Calculated properties

Within PBEsol, CdCsFeH₆Rb (space group #156) (at the lattice parameters of CsRbMgFeH₆) is found to have a calculated smallest direct gap of 1.489 eV.
Within HSE06+D3(BJ), HfNbTe₈Zr₂ (space group #10) is found to have a density of states within about 0.4 eV of the Fermi level of 0.348 states/eV per atom.
Within evGW@r2SCAN, Cd₃S₂Te (space group #8) is found to have a calculated smallest direct gap of 1.591 eV.
Within rVV10, C₈H₁₈N₂O₄ (space group #12) is found to have a volume of 8.1 Å³/atom. When C8H18N2O4 (C2/m) is measured, the volume is 8.38 Å³/atom (298 K, diffraction).
Within r²SCAN, Al₄Ba (space group #139) is found to have a density of states within about 0.2 eV of the Fermi level of 0.256 states/eV per atom.
Cu₂MnS₄Sn (space group #39) (at the lattice parameters of Cu₂HgSnS₄) was studied in HSE06, where its net moment equals 0.62 μB/atom. In experiments on unstrained Cu2MnS4Sn (I-42m), the saturation moment per atom is 0.5875 μB (in a saturating field, 1.4 K, vibrating-sample magnetometry).
BaLi4Sb2 (space group R-3m) (+4.5% shear strain between [0001] and [11-20]) was studied in HSE06, where its onset of strong absorption (10 per μm) equals 2.038 eV, its reflectance at 589 nm equals 36.44 %, its refractive index at 589 nm equals 3.921, its extinction coefficient at 589 nm equals 0.677, its refractive index at 193 nm equals 1.004 and its extinction coefficient at 193 nm equals 1.968.
Ag₂GeS₃ (space group #36) (-3.6% axial strain in the [010] direction) was studied in LC-ωPBE, where its calculated smallest direct gap equals 6.889 eV. Experiment gives unstrained Ag2GeS3 (Cmc21) a smallest direct gap of 2.13 eV (powder, UV-vis diffuse reflectance).
Within PBEsol, AgCo₇ (space group #42) (ε_biax = +3% in the (001) plane, all other strains zero) is found to have a mean distance to the nearest neighbour of 2.482 Å, a shortest distance from Ag to its first shell of neighbours of 2.525 Å and a longest distance from Ag to its first shell of neighbours of 2.641 Å.
Within PBEsol, BeP₂Si (space group #38) (remark: without LO-TO splitting) is found to have a top optical phonon of 652 cm-1.
skippenite (Bi2Se2Te) (space group R-3m) was studied in rVV10, where its volume equals 31.8 Å³/atom. Measurements on Bi2Se2Te (R-3m) find a volume of 29.43 Å³/atom (diffraction).
Within GAM, MoNbTe₄ (space group #164) (ε_biax = +2% in the (0001) plane) is found to have a calculated band gap of 0.00 eV.
Al₄As₂NP (space group #115) was studied in HSE06, where its volume equals 18.3 Å³/atom.
Within r2SCAN+rVV10, C₁₀H₈N₂S₂ (space group #14) (P = 4.5 GPa) (remark: doubtful) is found to have a mean electron mass of 1.01 m_e.
Within TPSSh, O₂Sr (space group #62) (ε_biax = -0.8% in the (001) plane) is found to have a reflectance at 589 nm of 6.580 %, a refractive index at 589 nm of 1.690, an extinction coefficient at 589 nm of 0.000, a refractive index at 193 nm of 1.843 and an extinction coefficient at 193 nm of 0.149.
Within HSE06, Pd₃Zn (space group #225) is found to have a calculated band gap of 0.00 eV.
Within r²SCAN, Mg₄MnPd₅ (space group #123) (remark: not the ground state) is found to have a net moment of 0.46 μB/atom.
Within TM, AgCr₄HgSe₈ (space group #216) (++−− spin pattern) is found to have a net moment of 0.00 μB/atom.
GaB3N4 (space group Imm2) (at 6 GPa) was studied in r2SCAN+D4, where its volume equals 9.3 Å³/atom.
Within PET-OMat-S (machine-learned potential), AgAl₃InRu₂ (space group #38) (ε_biax = +1.2% in the (001) plane) is found to have a volume of 16.0 Å³/atom.
Within MS2, Fe₂Mo (space group #194) (ε_biax = +1.5% in the (112̄0) plane) is found to have a net moment of 0.67 μB/atom.
Within GW (G₀W₀@PBEsol), TaMo (space group Pm-3m) is found to have a density of states within about 0.2 eV of the Fermi level of 0.687 states/eV per atom and a mean Fermi velocity of 7.115 10⁵ m/s.
Within PBEsol, O₆TaTiY (space group #102) is found to have a mean electron mass of 1.91 m_e.
Within r²SCAN, Ag₃BaMg₂ (space group #123) (remark: doubtful) is found to have a density of states within about 0.2 eV of the Fermi level of 0.408 states/eV per atom.
Within LDA, AgAsBaSr (space group #216) (remark: doubtful: the gap is so narrow that the bands may be crossed or inverted) is found to have a calculated smallest direct gap of 0.427 eV.
Within SevenNet-0 (machine-learned potential), MgPb₂S₃ (space group #38) is found to have a lowest optical phonon at the zone centre (negative if imaginary) of 14.07 cm⁻¹.
Within LDA+SOC, AgAl₂Ba (space group #166) (at the lattice parameters of BaAgZn₂) is found to have a calculated band gap of 0.00 eV.
Within LDA, Fe₂NiW (space group #123) (ε_biax = +0.8% in the (001) plane) (remark: doubtful) is found to have a volume of 11.1 Å³/atom.
Within r²SCAN, Al₂Co₂FeIrTi₂ (space group #115) (remark: doubtful) is found to have a lowest optical phonon at the zone centre (negative if imaginary) of 161.3 cm⁻¹.
CoFe₄Nb (space group #216) was studied in PET-OMat-S (machine-learned potential) (remark: without LO-TO splitting), where its top optical phonon equals 400 cm-1.
BeCd₅Te₆ (space group #156) was studied in HSE06, where its calculated smallest direct gap equals 1.690 eV and its hole mass (harmonic mean over directions) equals 0.296 m_e.
Within SCAN0, CdIn₂S₄ (space group #166) (at the lattice parameters of CdBi₂S₄) is found to have a calculated smallest direct gap of 2.646 eV. Experiment gives unstrained CdIn2S4 (phase not stated) a smallest direct gap of 2.65 eV (77 K, photovoltaic effect).